Task: estimate the LDA result for In4TeSe2S in P3m1.
Answer: elastic constant C44 9.16 GPa and Poisson's ratio (Hill average) 0.284

Q: What does PET-MAD-S 1.6 (machine-learned potential) give for ScYN2 in P3m1?
A: The elastic constant C44 is 137.4 GPa, the Poisson's ratio (Hill average) is 0.179, the longitudinal speed of sound in a polycrystal is 8.132 km/s, the transverse speed of sound in a polycrystal is 5.085 km/s and the elastic Debye temperature is 709.5 K.

Task: estimate the vdW-DF-cx result for CaMgGe in F-43m.
Answer: elastic constant C44 22.39 GPa, Poisson's ratio (Hill average) 0.222, longitudinal speed of sound in a polycrystal 5.198 km/s, transverse speed of sound in a polycrystal 3.107 km/s and elastic Debye temperature 346.7 K

Q: What does MACE-MPA-0 (machine-learned potential) give for NaYBiI in P4/mmm?
A: The elastic constant C44 is 11.97 GPa, the Poisson's ratio (Hill average) is 0.286, the longitudinal speed of sound in a polycrystal is 3.247 km/s, the transverse speed of sound in a polycrystal is 1.776 km/s and the elastic Debye temperature is 184.0 K.

Q: What does MACE-MPA-0 (machine-learned potential) give for CdHgSeTe in P3m1?
A: The elastic constant C44 is 11.17 GPa, the Poisson's ratio (Hill average) is 0.342, the longitudinal speed of sound in a polycrystal is 2.899 km/s, the transverse speed of sound in a polycrystal is 1.422 km/s and the elastic Debye temperature is 147.3 K.

Q: What does PET-OMat-S (machine-learned potential) give for Ru4GeSi3 in R3?
A: The elastic constant C44 is 74.43 GPa.

Task: estimate the GGA-PBEsol result for HfPt in Pm-3m (using the HfRu cell parameters).
Answer: elastic constant C44 73.39 GPa and Poisson's ratio (Hill average) 0.436

Task: estimate the PET-OMAD-S (machine-learned potential) result for CaMg2N2 in P-3m1.
Answer: elastic constant C44 95.74 GPa, Poisson's ratio (Hill average) 0.212, longitudinal speed of sound in a polycrystal 8.460 km/s, transverse speed of sound in a polycrystal 5.115 km/s and elastic Debye temperature 715.1 K

Q: What does GGA-PBEsol give for B2 NiAl (using the IrAl cell parameters)?
A: The elastic constant C44 is 81.32 GPa, the largest spin moment on one atom is 0.000 μB, the Poisson's ratio (Hill average) is 0.263, the longitudinal speed of sound in a polycrystal is 5.526 km/s, the transverse speed of sound in a polycrystal is 3.133 km/s and the elastic Debye temperature is 437.0 K.
As measured, unstrained NiAl (CsCl type (B2), Pm-3m) has a Poisson's ratio of 0.31. As measured, unstrained NiAl (Pm-3m) has a C44 of 116 GPa.

Task: estimate the SevenNet-l3i5 (machine-learned potential) result for MgCdScGa3O8 in R3m.
Answer: elastic constant C44 47.66 GPa

Q: What does PET-OMat-S (machine-learned potential) give for CoRu2Ni in P-6m2?
A: The elastic constant C44 is 100.7 GPa, the Poisson's ratio (Hill average) is 0.289, the longitudinal speed of sound in a polycrystal is 5.993 km/s, the transverse speed of sound in a polycrystal is 3.262 km/s and the elastic Debye temperature is 468.4 K.

Task: estimate the MACE-MPA-0 (machine-learned potential) result for NbAs in I41md.
Answer: elastic constant C44 93.50 GPa

Task: estimate the MACE-MPA-0 (machine-learned potential) result for antiperovskite Ni2Fe2N in P4/mmm.
Answer: elastic constant C44 80.07 GPa, Poisson's ratio (Hill average) 0.290, longitudinal speed of sound in a polycrystal 6.181 km/s, transverse speed of sound in a polycrystal 3.361 km/s and elastic Debye temperature 511.2 K

Q: What does MACE-MPA-0+D3(BJ) (machine-learned potential) give for SrSc2B2O7 in R32?
A: The elastic constant C44 is 7.35 GPa and the Poisson's ratio (Hill average) is 0.389.

Task: estimate the PET-OMAD-S (machine-learned potential) result for MgHg3S2Te2 in P3m1.
Answer: elastic constant C44 12.54 GPa, Poisson's ratio (Hill average) 0.368, longitudinal speed of sound in a polycrystal 3.096 km/s, transverse speed of sound in a polycrystal 1.413 km/s and elastic Debye temperature 154.3 K

Q: What does PET-OMat-S (machine-learned potential) give for TiTaCo6 in P4/mmm?
A: The elastic constant C44 is 158.2 GPa.